Task: estimate the GGA-PBEsol result for Sr₂AgSi (space group Amm2, no. 38).
Answer: Voigt-Reuss-Hill Poisson ratio ν_VRH 0.285, longitudinal wave velocity of the polycrystalline aggregate 3.745 km/s, aggregate shear-wave velocity VS 2.055 km/s and θD from elastic constants 221.8 K

Q: What does GGA-PBEsol give for V3Te (space group Pm-3n)?
A: The Voigt-Reuss-Hill Poisson ratio ν_VRH is 0.264, the longitudinal wave velocity of the polycrystalline aggregate is 6.462 km/s, the aggregate shear-wave velocity VS is 3.657 km/s and the θD from elastic constants is 499.1 K.

Q: What does GGA-PBEsol give for AlRuGa (space group Pmmm, no. 47)?
A: The Voigt-Reuss-Hill Poisson ratio ν_VRH is 0.278, the longitudinal wave velocity of the polycrystalline aggregate is 6.072 km/s, the aggregate shear-wave velocity VS is 3.366 km/s and the θD from elastic constants is 438.4 K.

Task: estimate the PBEsol+D3 result for CaMgGe (space group F-43m).
Answer: Voigt-Reuss-Hill Poisson ratio ν_VRH 0.220, longitudinal wave velocity of the polycrystalline aggregate 5.353 km/s, aggregate shear-wave velocity VS 3.208 km/s and θD from elastic constants 363.0 K

Task: estimate the LDA result for LiNbF₆ (space group Fm-3m, no. 225).
Answer: Voigt-Reuss-Hill Poisson ratio ν_VRH 0.278, longitudinal wave velocity of the polycrystalline aggregate 5.025 km/s, aggregate shear-wave velocity VS 2.786 km/s and θD from elastic constants 382.3 K

Q: What does GGA-PBEsol give for Nb₃Rh (space group Pm-3n, no. 223)?
A: The Voigt-Reuss-Hill Poisson ratio ν_VRH is 0.315, the longitudinal wave velocity of the polycrystalline aggregate is 6.006 km/s, the aggregate shear-wave velocity VS is 3.121 km/s and the θD from elastic constants is 407.2 K.

Task: estimate the GGA-PBEsol result for Ba₂AlTaO₆ (space group Fm-3m, no. 225).
Answer: Voigt-Reuss-Hill Poisson ratio ν_VRH 0.252, longitudinal wave velocity of the polycrystalline aggregate 6.405 km/s, aggregate shear-wave velocity VS 3.690 km/s and θD from elastic constants 525.5 K

Q: What does LDA give for KNa₂Sb (space group Fm-3m, no. 225)?
A: The Voigt-Reuss-Hill Poisson ratio ν_VRH is 0.221, the longitudinal wave velocity of the polycrystalline aggregate is 3.741 km/s, the aggregate shear-wave velocity VS is 2.239 km/s and the θD from elastic constants is 247.1 K.

Task: estimate the MACE-MPA-0 (machine-learned potential) result for Rb₂SiH₆ (space group Fm-3m, no. 225).
Answer: Voigt-Reuss-Hill Poisson ratio ν_VRH 0.328, longitudinal wave velocity of the polycrystalline aggregate 3.889 km/s, aggregate shear-wave velocity VS 1.968 km/s and θD from elastic constants 269.0 K

Q: What does r²SCAN give for cubic perovskite CsCdCl₃?
A: The Voigt-Reuss-Hill Poisson ratio ν_VRH is 0.293, the longitudinal wave velocity of the polycrystalline aggregate is 3.847 km/s, the aggregate shear-wave velocity VS is 2.082 km/s and the θD from elastic constants is 224.9 K.

Q: What does HSE06 give for YCo₂NiB (space group P4/mmm, no. 123)?
A: The Voigt-Reuss-Hill Poisson ratio ν_VRH is 0.296, the longitudinal wave velocity of the polycrystalline aggregate is 6.205 km/s, the aggregate shear-wave velocity VS is 3.343 km/s and the θD from elastic constants is 484.9 K.

Task: estimate the LDA+U result for BaSrZnMoO₆ (space group F-43m, no. 216).
Answer: Voigt-Reuss-Hill Poisson ratio ν_VRH 0.300, longitudinal wave velocity of the polycrystalline aggregate 6.336 km/s, aggregate shear-wave velocity VS 3.390 km/s and θD from elastic constants 487.4 K

Task: estimate the GGA-PBEsol result for ScZrIr₂ (space group Cmmm, no. 65).
Answer: Voigt-Reuss-Hill Poisson ratio ν_VRH 0.351, longitudinal wave velocity of the polycrystalline aggregate 4.681 km/s, aggregate shear-wave velocity VS 2.243 km/s and θD from elastic constants 292.9 K

Task: estimate the GGA-PBEsol result for LiTiRhSn (space group F-43m, no. 216).
Answer: Voigt-Reuss-Hill Poisson ratio ν_VRH 0.294, longitudinal wave velocity of the polycrystalline aggregate 5.510 km/s, aggregate shear-wave velocity VS 2.975 km/s and θD from elastic constants 400.6 K

Q: What does HSEsol+SOC give for Zr₃TiC (space group Pm-3m, no. 221)?
A: The Voigt-Reuss-Hill Poisson ratio ν_VRH is 0.278, the longitudinal wave velocity of the polycrystalline aggregate is 6.385 km/s, the aggregate shear-wave velocity VS is 3.543 km/s and the θD from elastic constants is 444.5 K.

Task: estimate the LDA result for Sc₃TaO (space group Pm-3m, no. 221).
Answer: Voigt-Reuss-Hill Poisson ratio ν_VRH 0.285, longitudinal wave velocity of the polycrystalline aggregate 5.581 km/s, aggregate shear-wave velocity VS 3.062 km/s and θD from elastic constants 402.0 K

Q: What does rVV10 give for Ga₂SnPbSe₂ (space group R3m, no. 160)?
A: The Voigt-Reuss-Hill Poisson ratio ν_VRH is 0.319.

Q: What does HSE12s give for LiMoOsIn (space group F-43m)?
A: The Voigt-Reuss-Hill Poisson ratio ν_VRH is 0.383, the longitudinal wave velocity of the polycrystalline aggregate is 4.822 km/s, the aggregate shear-wave velocity VS is 2.102 km/s and the θD from elastic constants is 287.0 K.

Q: What does GGA-PBEsol give for Mg₂RuIn (space group Imm2, no. 44)?
A: The Voigt-Reuss-Hill Poisson ratio ν_VRH is 0.278, the longitudinal wave velocity of the polycrystalline aggregate is 4.836 km/s, the aggregate shear-wave velocity VS is 2.680 km/s and the θD from elastic constants is 343.8 K.

Q: What does GGA-PBEsol give for MgTaPt₂ (space group Pmm2, no. 25)?
A: The Voigt-Reuss-Hill Poisson ratio ν_VRH is 0.342, the longitudinal wave velocity of the polycrystalline aggregate is 4.338 km/s, the aggregate shear-wave velocity VS is 2.128 km/s and the θD from elastic constants is 283.1 K.

Q: What does r²SCAN give for Hf3MoC4 (space group Pm-3m)?
A: The Voigt-Reuss-Hill Poisson ratio ν_VRH is 0.209, the longitudinal wave velocity of the polycrystalline aggregate is 6.716 km/s, the aggregate shear-wave velocity VS is 4.073 km/s and the θD from elastic constants is 587.9 K.

Task: estimate the GGA-PBEsol result for MgO.
Answer: Voigt-Reuss-Hill Poisson ratio ν_VRH 0.187, longitudinal wave velocity of the polycrystalline aggregate 9.608 km/s, aggregate shear-wave velocity VS 5.963 km/s and θD from elastic constants 929.8 K
Experimentally, MgO (Fm-3m) has a Poisson's ratio of 0.18 (cubic), a longitudinal speed of sound of 9.7 km/s (rock salt, polycrystal), a transverse speed of sound of 6.03 km/s (295 K, Voigt-Reuss-Hill average of measured elastic constants) and a Debye temperature of 945 K (300 K, from elastic constants).

Task: estimate the GGA-PBEsol result for FrCsAgAlCl₆ (space group F-43m, no. 216).
Answer: Voigt-Reuss-Hill Poisson ratio ν_VRH 0.343, longitudinal wave velocity of the polycrystalline aggregate 3.303 km/s, aggregate shear-wave velocity VS 1.615 km/s and θD from elastic constants 182.4 K

Q: What does r²SCAN give for MgO₂ (space group Pa-3, no. 205)?
A: The Voigt-Reuss-Hill Poisson ratio ν_VRH is 0.233, the longitudinal wave velocity of the polycrystalline aggregate is 9.068 km/s, the aggregate shear-wave velocity VS is 5.353 km/s and the θD from elastic constants is 837.6 K.